At the r2SCAN level, Co<sub>2</sub>NiPt [No. 51] shows a volume of 12.0 Å³/atom.

According to r²SCAN+rVV10, BaBiP [No. 63] has a volume of 31.9 Å³/atom.

At the r²SCAN+rVV10 level, Na<sub>4</sub>PoSe [No. 123] shows a volume of 29.7 Å³/atom.

At the r²SCAN+rVV10 level, CdSnBrCl<sub>3</sub> [No. 63] shows a volume of 28.0 Å³/atom.

According to r2SCAN, Y<sub>6</sub>GeSe<sub>5</sub> [No. 12] has a volume of 24.3 Å³/atom.

According to r²SCAN+U+rVV10, ZrVO2Cl2 [Pmm2] has a volume of 18.2 Å³/atom.

At the r²SCAN+rVV10 level, Cs2NaBi [P63/mmc] shows a volume of 46.5 Å³/atom.

At the r2SCAN level, NaBiO<sub>2</sub> [No. 13] shows a volume of 15.6 Å³/atom. Experimentally, NaBiO2 (C2/c) has a volume of 15.60 Å³/atom (diffraction).

At the r²SCAN+rVV10 level, UOAt [P4/nmm] shows a volume of 26.3 Å³/atom.

According to r²SCAN+rVV10, Bi<sub>2</sub>HgF<sub>12</sub> [No. 2] has a volume of 14.5 Å³/atom.

According to r²SCAN+U, Sr2La6Cu3IrO16 [C2/m] has a volume of 13.8 Å³/atom.

At the r2SCAN level, Zr<sub>4</sub>CoBi<sub>2</sub> [No. 140] shows a volume of 23.1 Å³/atom.

According to r2SCAN, Zr<sub>6</sub>Ru<sub>5</sub>Pt [No. 71] has a volume of 17.5 Å³/atom.

According to r2SCAN, LaYMg<sub>6</sub> [No. 187] has a volume of 26.2 Å³/atom.

At the r2SCAN level, NaMoO<sub>2</sub>(PO<sub>4</sub>) [No. 14] shows a volume of 12.8 Å³/atom. Experimentally, it has a volume of 12.76 Å³/atom (diffraction).

According to r2SCAN, SnGeSiO6 [P312] has a volume of 9.6 Å³/atom.

According to r2SCAN, Mg<sub>2</sub>MnB<sub>6</sub> [No. 55] has a volume of 9.0 Å³/atom.

At the r2SCAN level, B2 PrCd shows a volume of 29.0 Å³/atom. In experiments on PrCd (Pm-3m), the volume is 27.87 Å³/atom (diffraction).

According to r²SCAN+rVV10, AgPaI<sub>6</sub> [No. 12] has a volume of 39.8 Å³/atom.

According to r²SCAN+U+rVV10, Tl<sub>3</sub>TiBr<sub>6</sub> [No. 14] has a volume of 32.2 Å³/atom.

According to r2SCAN, La<sub>2</sub>ZnSn [No. 225] has a volume of 28.9 Å³/atom.

At the r²SCAN+rVV10 level, Rb<sub>5</sub>O<sub>2</sub>F [No. 63] shows a volume of 31.1 Å³/atom.

According to r2SCAN, Sc<sub>2</sub>S [No. 62] has a volume of 18.8 Å³/atom.

At the r2SCAN level, Ba<sub>3</sub>Sr<sub>2</sub>InAl<sub>5</sub> [No. 187] shows a volume of 31.5 Å³/atom.

According to r2SCAN, RbFeCoP<sub>2</sub> [No. 119] has a volume of 19.4 Å³/atom.

At the r2SCAN level, Ba<sub>2</sub>Pt<sub>4</sub>Zn<sub>3</sub>Ge [No. 115] shows a volume of 20.8 Å³/atom.

At the r2SCAN level, KCuHF<sub>6</sub> [No. 1] shows a volume of 12.7 Å³/atom.

According to r2SCAN, As<sub>2</sub>P [No. 1] has a volume of 23.2 Å³/atom.

At the r2SCAN level, EuRh<sub>6</sub>Si<sub>4</sub> [No. 187] shows a volume of 14.6 Å³/atom.

At the r2SCAN level, CeRuAl [No. 62] shows a volume of 19.4 Å³/atom.

According to r2SCAN, MgZr<sub>2</sub>Ni [No. 99] has a volume of 19.2 Å³/atom.

According to r2SCAN, Ti<sub>2</sub>TaNi<sub>9</sub> [No. 123] has a volume of 11.7 Å³/atom.